ZnCdI₄ (space group P222₁); HSE; calculated minimum vertical band gap 3.673 eV
ScZnAlO₄ (space group R3m); HSE; calculated minimum vertical band gap 5.066 eV
LaAgMo2O8 (space group I-4); HSE; calculated minimum vertical band gap 4.066 eV
rock-salt SrO (space group Fm-3m), +1.6% biaxial strain in the (001) plane, other dimensions held; HSE; calculated minimum vertical band gap 4.883 eV; vs observed: unstrained SrO (NaCl type, Fm-3m): smallest direct gap 5.79 eV (single crystal, 2 K, direct gap at X point)
CuAlSiO₄ (space group Imma); HSE12s; calculated minimum vertical band gap 2.815 eV
Ga2B6N5P3 (space group P3m1), on the lattice of Al2B6N5P3; GGA-PBEsol; calculated minimum vertical band gap 0.173 eV
PtZr2S3Se3 (space group P3m1); rVV10; calculated minimum vertical band gap 0.861 eV
Ga₆PAs₅ (space group P3m1); HSE03; calculated minimum vertical band gap 1.279 eV
WMo₂Se₂Te₄ (space group P3m1), (0001) in-plane biaxial strain of +2%; LDA (VWN); calculated minimum vertical band gap 0.407 eV
Ca4AsTe2Cl (space group I4/mmm), on the lattice of Ca4SbTe2Cl; r2SCAN50; calculated minimum vertical band gap 4.642 eV
half-Heusler HfPdSn; GLLB-SC; calculated minimum vertical band gap 1.357 eV
ScIn2AlN4 (space group Amm2), at 12 GPa; PBE0; calculated minimum vertical band gap 3.369 eV
R-diniobium pentoxide (space group C2/m), +1% strain applied along the [010] axis; HSE; calculated minimum vertical band gap 4.449 eV; vs observed: unstrained Nb2O5 (orthorhombic, Pbam): band gap 3.5 eV
Sr2PtO4 (space group Cmmm); DD-r2SCANH; calculated minimum vertical band gap 3.753 eV
lanthanum copper oxytelluride (space group P4/nmm); r2SCAN+D3(BJ)-ATM; calculated minimum vertical band gap 1.461 eV; vs observed: band gap 2.4 eV (powder, optical measurement)
Ga₂BP₃ (space group I4̄m2), lattice parameters set to Al₂BP₃ values; HSE12; calculated minimum vertical band gap 1.789 eV
FrAu2CuSe2 (space group C2/m), +1% uniaxial strain along [010]; r2SCAN+D3(BJ)-ATM+SOC; calculated minimum vertical band gap 1.579 eV
AlB₂N₃ (space group P6₃mc), (0001) in-plane biaxial strain of -1.5%; MVS; calculated minimum vertical band gap 5.668 eV
Cs2CaMg2S4 (space group C2/m); r²SCAN; calculated minimum vertical band gap 3.541 eV
hexagonal gallium mononitride, +2.4% uniaxial deformation along [11̄00], cell otherwise fixed; B3LYP; calculated minimum vertical band gap 3.338 eV; vs observed: unstrained GaN (wurtzite, P63mc): band gap 3.42 eV
Cu2CdHfSe2Te2 (space group Fmm2); HSE; calculated minimum vertical band gap 1.701 eV
SrMgO₂ (space group R3̄m); mBJ; calculated minimum vertical band gap 5.626 eV
AgLaO₂ (space group R3̄m); DSH; calculated minimum vertical band gap 5.534 eV
Mg₂Zn₃S₄Se (space group R3m); r2SCAN0; calculated minimum vertical band gap 3.999 eV